DFT results

RbHI2 (space group C2/c) / DD-r2SCANH / calculated direct band gap: 6.470 eV
dizirconium silicide (space group I4/mcm, #140) / DFT-LDA / density of states N(E) averaged over approximately E_F ± 0.2 eV: 0.545 states/eV per atom
Ba2BiSbO6 (space group C2/m, #12), +1% uniaxial strain parallel to [100] / TASK / calculated band gap: 2.7 eV
Ta2Pd (space group P4/nmm, #129) / PBEsol+DMFT / largest screened d-shell local moment in the paramagnetic phase: 0.000 Bohr magnetons / largest equal-time local magnetic moment of any d shell: 0.806 Bohr magnetons / quasiparticle mass renormalization: 1.005
Ni2SiO4 (space group Fd-3m), +0.8% biaxial strain in the (110) plane / r²SCAN (remark: without LO-TO splitting) / highest phonon wavenumber at q = 0 (without LO–TO splitting): 825 cm-1 [expt.: unstrained Ni2SiO4 (spinel, Fd-3m): highest zone-centre phonon 849 cm⁻¹ (Raman)]
barium triselenide (space group P-42_1m, #113) / PET-MAD-S 1.6 (machine-learned potential) / average volume per atom: 29 Å3/atom [expt.: volume 28.15 Å³/atom (diffraction)]
ScGaAlN3 (space group Imm2, #44), +1.5% uniaxial strain parallel to [010] / GGA-PBEsol (remark: without LO-TO splitting) / highest phonon wavenumber at q = 0 (without LO–TO splitting): 640 cm-1
LuFCl2 (space group C2/c, #15), under an applied pressure of 8 GPa / DSH / calculated direct band gap: 7.889 eV
Sn2AsS (space group R-3m) / DFT-LDA (remark: doubtful) / mean carrier speed at the Fermi energy: 6.905 10⁵ m/s
ZnY2O4 (space group Fd-3m, #227) / AM05 / average ε_∞: 4.217 / n_avg (long-wavelength limit, mean over directions): 2.054 / birefringence Δn (n_e − n_o): 0.000
PtNi5 (space group P-6m2), on the lattice of CoNi5 / PET-OMat-S (machine-learned potential) / lowest zone-center optical phonon frequency (negative if imaginary): 52.66 cm-1
ScZrSnC (space group P-3m1, #164) / DFT-LDA / average volume per atom: 17 Å3/atom
ordered In0.25Ga0.75P0.25Sb0.75 (space group P3m1, #156) / r²SCAN (remark: without LO-TO splitting) / highest phonon wavenumber at q = 0 (without LO–TO splitting): 318 cm-1
Mn2AlPb (space group I4mm) / GGA-PBEsol / bulk modulus B: 125 GPa
Ti10CdIn (space group C2/m, #12) / HSE / average volume per atom: 18 Å3/atom
Hf3Pd2Zn (space group P4mm, #99) / PBEsol+SOC / density of states N(E) averaged over approximately E_F ± 0.2 eV: 0.812 states/eV per atom